Calculated properties

When CoNiV4Se8 (P-1) (at 15 GPa) is calculated with PET-OMAD-S (machine-learned potential), the cell volume per atom is 14.5 Å³ per atom. We ran LDA on lead molybdate (I41/a, tetragonal) (pressurized to 16 GPa) and found that its cell volume per atom is 12.2 Å³ per atom. Experiment gives PbMoO4 (I41/a) at ambient pressure a volume of 14.90 Å³/atom (diffraction). When scandium niobate (Cmmm, orthorhombic) (-1.6% strain applied along the [100] axis) is calculated with r2SCAN, the cell volume per atom is 12.0 Å³ per atom. We ran r2SCAN on Sc4Co2Sn5 (C2/m, monoclinic) and found that its cell volume per atom is 20.8 Å³ per atom. We ran r2SCAN on AuRhSe2 (P63/mmc) and found that its cell volume per atom is 22.0 Å³ per atom. When Cu6BiSbSe8 (Amm2, orthorhombic) (+1.2% (001) biaxial strain) is calculated with PET-MAD-S 1.6 (machine-learned potential), the cell volume per atom is 23.3 Å³ per atom. When Cs2CuAuC4 (P4/mmm) is calculated with BEEF-vdW, the cell volume per atom is 30.5 Å³ per atom. We ran MACE-MPA-0 (machine-learned potential) on PtAg7 (Fm-3m) and found that its cell volume per atom is 17.6 Å³ per atom. We ran PET-OMat-S (machine-learned potential) on Zr2TaC2 (C2/c, monoclinic) and found that its cell volume per atom is 14.8 Å³ per atom. When Mo3Co3Ru2 (Pmm2) is calculated with r2SCAN (remark: doubtful), the cell volume per atom is 13.7 Å³ per atom. When La2ScO2 (I4/mmm, tetragonal) is calculated with r2SCAN, the cell volume per atom is 27.8 Å³ per atom. We ran SevenNet-0+D3(BJ) (machine-learned potential) on Zn2AlNO2 (Cmc21, orthorhombic) and found that its cell volume per atom is 11.6 Å³ per atom. When ordered Si0.5Sn0.5 (P3m1, trigonal) (-0.75% (0001) biaxial strain) is calculated with PET-MAD-S 1.6 (machine-learned potential), the cell volume per atom is 27.1 Å³ per atom. When half-Heusler HfPtPb is calculated with vdW-DF3-opt2, the cell volume per atom is 22.1 Å³ per atom. When K4Li2AlGaP4 (I222, orthorhombic) is calculated with PBEsol, the cell volume per atom is 22.6 Å³ per atom. When AgCuHgGeSe4 (Ama2, orthorhombic) (-1.2% strain applied along the [100] axis) is calculated with PBEsol, the cell volume per atom is 24.5 Å³ per atom.